Calculated properties

According to DFT (PBE), Cd₄MgO₅ (space group R3m, #160) (remark: doubtful: the gap is so narrow that the bands may be crossed or inverted) has a calculated smallest direct gap of 0.025 eV.
According to PBE+D3(BJ), Ta₂O₅ (space group P2₁/m, #11) (remark: doubtful; without LO-TO splitting) has a top optical phonon of 959 cm⁻¹.
At the PET-OMat-S (machine-learned potential) level, NbTi₂Ge₆ (space group C222, #21) shows a bulk modulus of 122 GPa.
At the DFT (PBE) level, LuLaO₃ (space group P3m1, #156) (under biaxial strain of -2.4% in the (0001) plane, other dimensions fixed) shows a lowest optical phonon at the zone centre (negative if imaginary) of 100.2 cm⁻¹.
At the AM05 level, ScCuO₂ (space group P4/mmm, #123) shows a density of states within about 0.2 eV of the Fermi level of 0.289 states/eV per atom and a mean Fermi velocity of 5.260 10⁵ m/s.
As measured, WMoS4 (alloy, P63/mmc) has a smallest direct gap of 1.92 eV (80 K, reflectance). According to rev-vdW-DF2, WMoS4 (space group P-6m2) has a calculated smallest direct gap of 1.508 eV.
According to DFT (PBE), Li2PtGa (space group F-43m) (remark: without LO-TO splitting) has a top optical phonon of 417 cm⁻¹.
At the HSE06@PBE level, Ga₅InN₆ (space group P31m, #157) shows a calculated smallest direct gap of 2.596 eV.
When unstrained CuSe (hexagonal CuSe, P63/mmc) is measured, the highest zone-centre phonon is 262 cm⁻¹ (powder, micro-Raman spectroscopy). At the DFT-LDA level, CuSe (space group P4/nmm, #129) ((001)-plane biaxial strain: +0.8%) (remark: without LO-TO splitting) shows a top optical phonon of 245 cm⁻¹.
According to DFT (PBEsol), rock-salt ZrN (remark: doubtful) has a mean Fermi velocity of 10.12 10⁵ m/s.
At the DFT (PBEsol) level, Cd₂SeTe (space group Cm, #8) ((001)-plane biaxial strain: -1%) shows a lattice constant a of 22.85 Å, a lattice constant b of 4.407 Å, a lattice constant c of 7.331 Å, a density of 5.821 g/cm³, a mean distance to the nearest neighbour of 2.685 Å and a shortest distance from Te to its first shell of neighbours of 2.766 Å.
At the r2SCAN meta-GGA level, Ni₄O₅ (space group Cmcm, #63) (remark: doubtful) shows an energy of formation of -0.99 eV per atom.
According to PET-OMat-S (machine-learned potential), Nb₂TaHfN₄ (space group P3m1, #156) (P3m1 ordering, 20% unlike pairs) has an energy relative to the P-6m2 order with 40% unlike pairs of -5.505 meV/atom.
According to SevenNet-0 (machine-learned potential), TiBi₂MgO₆ (space group R-3, #148) (under biaxial strain of +1.5% in the (0001) plane, other dimensions fixed) has an energy relative to the unstrained cell of 4.395 meV/atom and a mean in-plane stress, positive in tension of 3.503 GPa.
According to DFT-LDA, Ga₂AlTl₃S₃Se₃ (space group Cm, #8) (remark: doubtful: it includes the strain energy of another functional's geometry) has an energy of formation of -0.40 eV per atom.
At the WC level, Zn₂Cu₅O₇ (space group C2/m, #12) shows a density of states within about 0.4 eV of the Fermi level of 0.626 states/eV per atom, a spin polarisation near the Fermi level of -1.07 % and a largest spin moment on one atom of 0.149 μB.